Computed values

| crystal | symmetry | system | functional | remark | result | measured |
|---|---|---|---|---|---|---|
| V5Mo4 | P-3m1, #164 | lattice fixed to that of Nb5Mo4 | r2SCAN+SOC | - | density of states within about 0.2 eV of the Fermi level 1.198 states/eV per atom | - |
| TiWAl6 | C2/m | -0.5% uniaxial strain along [100] | r2SCAN | - | density of states within about 0.2 eV of the Fermi level 0.187 states/eV per atom; energy relative to the unstrained cell 0.309 meV/atom; uniaxial stress, positive in tension -1.287 GPa | - |
| NbWPtCu | Pmm2 | at 4 GPa | PBEsol | - | density of states within about 0.2 eV of the Fermi level 0.687 states/eV per atom; mean Fermi velocity 3.887 10⁵ m/s | - |
| TaHf2C2 | R-3m, #166 | lattice fixed to that of TaV2C2 | LDA | - | density of states within about 0.2 eV of the Fermi level 0.406 states/eV per atom | - |
| MgLu3Rh3Cu2 | Amm2 | +1.6% biaxial strain in the (001) plane | r2SCAN | - | density of states within about 0.2 eV of the Fermi level 0.408 states/eV per atom; energy relative to the unstrained cell 3.823 meV/atom; mean in-plane stress, positive in tension 2.351 GPa | - |
| Ir2Ni2Ge3Si | Pm, #6 | +3% biaxial strain parallel to (010), zero out-of-plane strain | rSCAN | - | density of states within about 0.2 eV of the Fermi level 0.294 states/eV per atom | - |
| CoPt | P-3m1 | - | SCAN | - | density of states within about 0.2 eV of the Fermi level 0.714 states/eV per atom; mean Fermi velocity 4.577 10⁵ m/s; spin polarisation near the Fermi level -50.65 %; largest spin moment on one atom 2.080 μB | CoPt (P4/mmm): ordered moment = 1.7 μB (for Co, on a powder) |
| SrPdCu4 | P-6m2, #187 | - | GAM | - | density of states within about 0.2 eV of the Fermi level 0.312 states/eV per atom | - |
| Nb2Co7 | C2/m, #12 | +1.6% biaxial strain parallel to (100), zero out-of-plane strain | r2SCAN | - | density of states within about 0.2 eV of the Fermi level 1.158 states/eV per atom; spin polarisation near the Fermi level -49.60 %; largest spin moment on one atom 1.657 μB | - |
| WSi8 | I4/mmm, #139 | lattice fixed to that of WAl8 | SG4 | - | density of states within about 0.2 eV of the Fermi level 0.406 states/eV per atom | - |
| Ti2V2C3 | R3m | +2% biaxial strain in the (0001) plane, other dimensions held | PBEsol | - | density of states within about 0.2 eV of the Fermi level 0.527 states/eV per atom; energy relative to the unstrained cell 12.79 meV/atom; mean in-plane stress, positive in tension 9.841 GPa | - |
| HgCuBrI | P3m1, #156 | - | WC | - | density of states within about 0.2 eV of the Fermi level 0.869 states/eV per atom; mean Fermi velocity 2.084 10⁵ m/s | - |
| A15 Nb3Ir | - | +0.5% uniaxial strain parallel to [111] | r2SCAN | - | density of states within about 0.2 eV of the Fermi level 0.601 states/eV per atom; energy relative to the unstrained cell 0.245 meV/atom; uniaxial stress, positive in tension 1.143 GPa | - |
| Au6NiBi | P4/mmm, #123 | lattice fixed to that of Pd6NiBi | LDA | - | density of states within about 0.2 eV of the Fermi level 0.355 states/eV per atom | - |
| MoSnPtS6 | P3m1, #156 | - | SCAN | - | density of states within about 0.2 eV of the Fermi level 0.168 states/eV per atom | - |
| CaPdCuGa2 | I-4m2 | at 7.5 GPa | vdW-DF3-opt1 | - | density of states within about 0.2 eV of the Fermi level 0.499 states/eV per atom | - |
| Ti2Co | I4/mcm | - | HSE06 | - | density of states within about 0.2 eV of the Fermi level 0.728 states/eV per atom | - |
| W4Cr3 | R-3m, #166 | - | HSE06 | - | density of states within about 0.2 eV of the Fermi level 0.386 states/eV per atom | - |
| Mn2PtPdNi2 | P4/mmm, #123 | 4 GPa | PBEsol+SOC | - | density of states within about 0.2 eV of the Fermi level 1.065 states/eV per atom; largest spin moment on one atom 3.504 μB; largest orbital moment on one atom, in size 0.039 μB | - |
| Mn3Fe2Co2 | Fmmm, #69 | - | r2SCAN | - | density of states within about 0.2 eV of the Fermi level 0.625 states/eV per atom; spin polarisation near the Fermi level -52.40 %; largest spin moment on one atom 3.673 μB | - |
| Li2TcF6 | P-3m1 | - | PBEsol | doubtful: the average over energy may be far from the value at the Fermi level itself, and can even change the other way | density of states within about 0.2 eV of the Fermi level 1.768 states/eV per atom | - |
| Ca3Al2In4 | C2/m, #12 | - | SG4 | - | density of states within about 0.2 eV of the Fermi level 0.451 states/eV per atom | - |
| Mg | Im-3m | - | vdW-DF2 | - | density of states within about 0.2 eV of the Fermi level 0.417 states/eV per atom; mean Fermi velocity 11.75 10⁵ m/s; elastic constant C11 26.67 GPa; elastic constant C12 33.63 GPa; elastic constant C44 30.14 GPa | - |
| UCoAl | P-62m, #189 | under biaxial strain of +2.25% in the (0001) plane | optB86b-vdW | - | density of states within about 0.2 eV of the Fermi level 1.473 states/eV per atom; spin polarisation near the Fermi level 53.27 %; largest spin moment on one atom 1.177 μB | - |
| Hf3Co2Ni3 | P-62m, #189 | - | AM05 | - | density of states within about 0.2 eV of the Fermi level 0.702 states/eV per atom | - |
| WMn2Ge | P4/mmm, #123 | under biaxial strain of +0.75% in the (001) plane | HSE06 | - | density of states within about 0.2 eV of the Fermi level 0.146 states/eV per atom | - |
| Sc3Cu4 | I4/mmm, #139 | - | GAM | - | density of states within about 0.2 eV of the Fermi level 0.837 states/eV per atom; spin polarisation near the Fermi level 14.15 %; largest spin moment on one atom 0.139 μB | - |
| ZnCu7 | Fm-3m, #225 | - | LDA | - | density of states within about 0.2 eV of the Fermi level 0.299 states/eV per atom | - |
| AuHg4 | I4/mmm | on the lattice of AuAg4 | vdW-DF-C09 | - | density of states within about 0.2 eV of the Fermi level 0.320 states/eV per atom | - |
| MoRu6Co3 | P3m1, #156 | +3% biaxial strain parallel to (10-10), zero out-of-plane strain | r2SCAN | - | density of states within about 0.2 eV of the Fermi level 0.895 states/eV per atom; spin polarisation near the Fermi level -19.55 %; largest spin moment on one atom 2.038 μB; energy relative to the unstrained cell 40.84 meV/atom; mean in-plane stress, positive in tension 15.40 GPa | - |
| V5Ru2Fe | I4/mmm, #139 | +2% uniaxial strain parallel to [001] | SCAN | - | density of states within about 0.2 eV of the Fermi level 0.688 states/eV per atom | - |
| Hf2Zr6ON | Fm-3m | - | HSE06 | - | density of states within about 0.2 eV of the Fermi level 0.624 states/eV per atom | - |